formula  symmetry  system  theory  remark  result  observed
Ta2W3Al2  R-3m  -  PET-OMat-S (machine-learned potential)  -  bulk modulus B 197 GPa  -
α-P<sub>3</sub>N<sub>5</sub>  C2/c, monoclinic  -  r²SCAN  -  mean atomic volume 12.2 Å^3/atom  P3N5 (Imm2): volume 9.25 Å³/atom (diffraction)
NbCdI<sub>4</sub>  C2/m, monoclinic  -  BEEF-vdW  doubtful: it includes the strain energy of another functional's geometry  heat of formation -0.50 eV atom⁻¹  -
Co<sub>2</sub>GaGe  Fm-3m, cubic  -  SCAN  -  mean density of states in a window of roughly ±0.2 eV centred on E<sub>F</sub> 0.325 states/eV per atom; mean Fermi velocity ⟨v<sub>F</sub>⟩ 6.254 10⁵ m/s; spin polarization near E<sub>F</sub> 22.11 %; maximum site-projected spin moment 0.821 μB  -
TiCrNb<sub>16</sub>  C2/m, monoclinic  -  r²SCAN  -  average of the 8 shortest interatomic distances from the Cr site 2.756 angstrom  -
MnAu<sub>2</sub>Sn  Fm-3m, cubic  -  r²SCAN  -  mean atomic volume 18.7 Å^3/atom  -
Ta4C3P  R-3m  -  WC  doubtful: it includes the strain energy of another functional's geometry  heat of formation -0.69 eV atom⁻¹  -
In<sub>2</sub>Al<sub>2</sub>STe<sub>3</sub>  P3m1, trigonal  (0001)-plane biaxial strain: +1%  HSE06+D3  -  lattice constant a 4.126 angstrom; lattice parameter c 17.38 angstrom; density 4.528 g/cm³; average nearest-neighbor distance 2.654 angstrom; shortest S nearest-neighbour distance 2.585 angstrom; d<sub>max</sub> from S to its first coordination shell 2.585 angstrom  -
Cu<sub>4</sub>ZnHgGe<sub>2</sub>S<sub>2</sub>Se<sub>6</sub>  Cm, monoclinic  +3% (001) biaxial strain, out-of-plane dimension fixed  GAM  -  calculated bandgap energy 0.00 eV  -
Ga<sub>2</sub>S<sub>3</sub>  I4<sub>1</sub>md, tetragonal  -2% axial strain in the [001] direction  optB88-vdW  -  calculated bandgap energy 2.53 eV  unstrained Ga2S3 (α): optical gap 3.42 eV (77 K)
MoPdNi<sub>2</sub>Ge<sub>2</sub>  P4mm, tetragonal  shear strain of +1.8% between the [110] and [001] directions  rMS-RPBEl  -  mean density of states in a window of roughly ±0.2 eV centred on E<sub>F</sub> 0.826 states/eV per atom  -
CdZn<sub>2</sub>HgTe<sub>4</sub>  I-4, tetragonal  -  HSE  -  calculated bandgap energy 1.33 eV  -